Computed values

optB86b-vdW predicts that Zr substituting for Ta in Ta3Ru (space group Pm-3n) (1 in 24) has a DOS near E_F (about ±0.4 eV) of 0.664 states/eV per atom.

DFT (PBEsol) predicts that orthorhombic SrCa3Rh2Ag2N2 (space group #69) has a longitudinal sound velocity v_l (polycrystalline) of 4.876 km s⁻¹, a polycrystalline transverse sound velocity of 2.698 km s⁻¹ and a Debye temperature (elastic) of 333.3 K.

hybrid DFT (HSE06) gives Ag substituting for In in cubic Pd3In (space group #221) (site fraction 1/8) a DOS near E_F (about ±0.4 eV) of 0.555 states/eV per atom.

HISS predicts that trigonal Fr2ThI6 (10-10) (space group #164) (21.8 Å slab) has a calculated bandgap of 4.44 eV.

MACE-MPA-0 (machine-learned potential) predicts that cubic Ag3AsO4 (silver orthoarsenate) (space group #218) has an enthalpy of formation of -0.75 eV per atom. Experimentally, it has a formation enthalpy of -634 kJ/mol, or -0.821 eV per atom (at 298 K).

hybrid DFT (HSE06) predicts that the (10-10) surface of Mg2MnPd3 (space group P-3m1) (11.4 Å film) (remark: not the ground state; doubtful: it includes the strain energy of another functional's geometry) has a surface energy γ of 1.33 J/m^2.

DSH predicts that neutral antisite Al on the In sublattice in tetragonal InAl2BN4 (space group #111) (32 atoms/cell) has a calculated widest band gap in the vicinity of the Fermi level of 4.043 eV and a calculated E_gap (HOMO-LUMO) of 4.043 eV.

HISS gives the (100) surface of SnGeO4 (space group Pmmm) (7.6 Å film) a calculated bandgap of 3.07 eV.

DFT (r2SCAN) gives As substituting for Ge (site 1 of 3) in tetragonal Rh5Ge7 (space group #107) (site fraction 1/21) a unit cell dimension a of 8.007 angstrom, a c-axis lattice parameter of 6.069 angstrom, a ⟨d⟩ from the doped site to its 5 NNs of 2.496 angstrom and an atomic volume change ΔΩ/Ω_0 of 0.081 %.

BEEF-vdW predicts that a neutral Zr-site vacancy in tetragonal ordered Zr0.2Ti0.8Fe (space group #123) (40 atoms/cell) has a DOS near E_F (about ±0.4 eV) of 0.534 states/eV per atom.

MACE-MPA-0 (machine-learned potential) gives orthorhombic CuNiAl3 (space group #63) (remark: doubtful: the cell and its end members may not have kept one structure) a ΔH_mix relative to Ni2Al3 (I4/mmm) and Cu2Al3 (I4/mmm) of -0.893 meV atom⁻¹.

SevenNet-l3i5 (machine-learned potential) gives Sc substituting for Nb in A15 Nb3Ir (site fraction 1/24) an energy of substitution of 0.28 eV.

DFT (LDA) gives a neutral S-site vacancy (4-fold site) in triclinic CuSbS2 (copper antimony disulphide) (space group #2) (32 atoms/cell) a calculated widest band gap in the vicinity of the Fermi level of 0.579 eV and a calculated E_gap (HOMO-LUMO) of 0.579 eV. In experiments on CuSbS2 (Pnma), the band gap is 1.5 eV (direct, p-type).

DFT (LDA) gives monoclinic Hf2RuAu6 (001) (space group #12) (6.2 Å slab) an electron work function of 4.78 eV.

DFT (r2SCAN) predicts that monoclinic Bi3Sb2Te2 (space group #12) has a volume per atom of 35.7 Å³ per atom.

hybrid DFT (HSE06) gives orthorhombic Pd2Bi (space group #36) a DOS near E_F (about ±0.4 eV) of 0.267 states/eV per atom.